Task: estimate the r²SCAN+SOC result for the point defect Pt(Rh)[0] in Y2RhPt5 [Pbam] (32-atom supercell).
Answer: DOS within ~0.4 eV of EF 0.723 states/eV per atom

Task: estimate the HSE06+D3(BJ) result for As3SeS2Cl3 [R3].
Answer: electron effective mass m* 0.37 m_e

Q: What does r2SCAN give for the (11-20) surface of K4NaAt5 [R-3m] (7.5 Å film)?
A: The ionization energy is 5.21 eV.

Q: What does OFR2 give for the (001) surface of Ti5In6 [Immm] (film thickness 19.8 Å) (remark: doubtful: it includes the strain energy of another functional's geometry)?
A: The surface formation energy is 1.42 J m⁻².

Task: estimate the r²SCAN+SOC result for the (010) surface of Pd2B [Pnnm] (film thickness 5.1 Å).
Answer: work function φ 4.68 eV

Task: estimate the HSE06 result for the point defect Ga(Hf)[0] in MgHf2Ga9 [P4/mmm] (24-atom supercell, elemental reference states) (remark: doubtful: it includes the strain energy of another functional's geometry).
Answer: ΔEf 1.98 eV

Task: estimate the r2SCAN result for the point defect Ga(Sn) (next to 8 In and 4 Sn) in In4Sn5 [I4/mmm] (1 in every 15 substituted) (remark: doubtful).
Answer: substitutional energy 0.10 eV

Task: estimate the LAK result for the point defect Si(Ge)[0] (4-fold site) in GeSiC3 [Cm] (30-atom supercell, elemental reference states) (remark: doubtful: it includes the strain energy of another functional's geometry).
Answer: ΔEf -1.03 eV

Task: estimate the r2SCAN result for the point defect Ni(Pt) in platinum monoboride [R-3m] (1 in every 14 substituted).
Answer: unit cell dimension a 3.051 Å, lattice constant c 16.99 Å, mean dopant–neighbour distance over the 4 closest atoms 2.015 Å and ΔV_atom/V_atom -1.831 %

Task: estimate the MACE-MPA-0+D3(BJ) (machine-learned potential) result for Ge substituting for Mo in 2H-MoSe2 [P63/mmc] (1 in 8).
Answer: substitutional energy 3.71 eV

Task: estimate the rev-vdW-DF2 result for ordered Ba0.5Ca0.5B2F8 [C2/m].
Answer: electron effective mass m* 1.07 m_e

Experimentally, CdSe0.6Te0.4 (hexagonal, P63mc) has a band gap of 1.55 eV (film, optical absorption).
Q: What does HSE06 give for ordered CdSe0.6Te0.4 [Cm]?
A: The calculated maximum bandgap in the neighbourhood of the Fermi energy is 0.991 eV and the calculated energy gap between occupied and unoccupied states is 0.991 eV.

Task: estimate the r²SCAN+D3(BJ) result for the point defect V(S)[0] (site 2 of 3) in Hf3Sn2S3Se7 [P3m1] (45-atom supercell).
Answer: average outward displacement of the defect's nearest neighbors 0.349 Å and maximum host-atom displacement 0.368 Å

Task: estimate the MVS result for Sn4Ge6S2Te5Se3 [Pm] (remark: doubtful: so small a gap may close between the k-points).
Answer: median energy of optical transitions 1.874 eV

Q: What does PBEsol+DMFT give for a 2D sheet of ordered Hf0.5Zr0.5VSe4 [C2/m] (2-layer)?
A: The largest long-lived d-shell local moment in the paramagnetic state is 1.087 μB, the max. instantaneous d moment is 2.017 μB and the quasiparticle mass enhancement is 1.952.

Task: estimate the PBEsol result for the (010) surface of Ag2AlTe3 [Cc] (film thickness 6.6 Å).
Answer: surface formation energy 0.37 J m⁻²